First-principles data

NiSiO3 (C2/c) was studied in PBEsol, where its calculated widest gap near the Fermi level equals 0.838 eV and its calculated gap between filled and empty levels equals 0.838 eV. A Pb substitutional on Zn (Pb(Zn)) in Al2ZnO4 spinel (1 out of 4) was studied in PBEsol, where its calculated widest gap near the Fermi level equals 1.665 eV and its calculated gap between filled and empty levels equals 1.665 eV. MoRb2O2S2 (C2/c, #15) was studied in HSE06, where its lattice constant a equals 11.91 Å, its lattice constant b equals 7.352 Å and its lattice constant c equals 10.35 Å. A (11-20)-oriented surface of WTaN2 (P3m1, #156) (4.5 Å thick film) was studied in PBEsol (remark: doubtful: the cells may differ in a second way, such as a distortion that only some of them made, so their differences needn't come from the stated change), where its density of states within about 0.2 eV of the Fermi level equals 0.344 states/eV per atom. Within PBEsol, Cu2CaGeSe4 (I-42m, #121) (remark: doubtful: two programs disagree under PBEsol) is found to have a transverse speed of sound in a polycrystal of 1.396 km/s and an elastic Debye temperature of 164.8 K. A (010)-oriented surface of ordered Mg0.5Hg0.5S (Cm, #8) (8.2 Å thick film) was studied in HSE06, where its surface energy equals 0.39 J/m². Within HSE06, a neutral Ga vacancy defect (Vac(Ga)) in GaNi2Mg3 (Fd-3m, #227) (supercell size: 24 atoms) is found to have a density of states within about 0.4 eV of the Fermi level of 0.403 states/eV per atom. Within r2SCAN, a neutral Ca vacancy in Ca2Ni3AgSb4 (P-4m2) (30-atom cell, from the pure elements) is found to have a defect formation energy of 3.21 eV. A neutral Cu vacancy (site 1 of 3) in La4Cu3Bi8 (P-4m2) (30-atom cell, from the pure elements) was studied in LDA (remark: doubtful: it includes the strain energy of another functional's geometry), where its defect formation energy equals -0.06 eV. The (10-10) surface of Ca3IrAl3Si2 (P-62m) (11.8 Å film) was studied in HISS+SOC, where its calculated band gap equals 0.00 eV. Within r2SCAN, MgZnCdS2Se (Cc) is found to have a calculated band gap of 2.49 eV. Ta3Zr2C5 (R-3m, #166) was studied in PBEsol, where its bulk modulus equals 300 GPa. As measured, undoped Mg2PN3 (Cmc21) has a band gap of 5.0 eV (powder, diffuse reflectance). Within HISS, a Re substitutional on Mg (Re(Mg)) in Mg2PN3 (Cmc21, #36) (1 out of 16) is found to have a calculated widest gap near the Fermi level of 2.836 eV, a calculated gap between filled and empty levels of 2.836 eV and a net spin moment of the cell of 3 μB. A neutral Sn vacancy defect (Vac(Sn)) (site 1 of 3) in ordered Sn0.75Ge0.25O2 (Cm, #8) (36-atom host supercell, chemical potentials taken from the elemental phases) was studied in PET-OMat-S+D3(BJ) (machine-learned potential), where its defect formation energy equals 11.29 eV. An As substitutional on S (As(S)) in Zn3Be2SSe4 (I-4m2, #119) (1 out of 5) was studied in r2SCAN+D3(BJ)-ATM, where its net spin moment of the cell equals 1 μB and its largest spin moment on one atom equals 0.303 μB. A (100)-oriented surface of AuV2S4 (Imm2, #44) (4.7 Å thick film) was studied in WC, where its calculated band gap equals 0.00 eV. A S substitutional on O (S(O)) (site 1 of 3) in V2CaO6 (C2/m, #12) (1 out of 36) was studied in SOGGA, where its substitution energy equals 2.84 eV. Within SCAN+rVV10, an Au dopant on a Te site (6-fold site) in Te<sub>4</sub>O<sub>9</sub> (R-3) (1 in every 8 substituted) is found to have a substitution energy of 5.71 eV. Sc2HfCu (P4/mmm) was studied in PET-OMAD-S (machine-learned potential) (remark: without LO-TO splitting), where its top optical phonon equals 195 cm⁻¹. TiPtCu4 (F-43m) was studied in HSE06, where its density of states within about 0.4 eV of the Fermi level equals 0.326 states/eV per atom, its shear modulus (Hill average) equals 60.73 GPa, its Young's modulus (Hill average) equals 163.1 GPa, its elastic constant C11 equals 271.0 GPa, its elastic constant C12 equals 123.5 GPa and its elastic constant C44 equals 53.34 GPa. Within HISS, a (11-20)-oriented surface of ordered Cd0.25Hg0.75Te (R3m, #160) (4.6 Å thick film) is found to have an ionization potential of 5.75 eV. A (110)-oriented surface of GaO (Imm2, #44) (11.5 Å thick film) was studied in HSEsol (remark: doubtful), where its work function equals 5.18 eV. Within PBEsol+SOC, a sheet of CoFCl (P21/m, #11) (2L) is found to have a largest spin moment on one atom of 2.575 μB and a largest orbital moment on one atom, in size of 0.226 μB. A Ru substitutional on Fe (Ru(Fe)) in Ni6RhFe (P4/mmm, #123) (1 out of 4) was studied in LDA (remark: doubtful: it includes the strain energy of another functional's geometry), where its substitution energy equals 0.70 eV.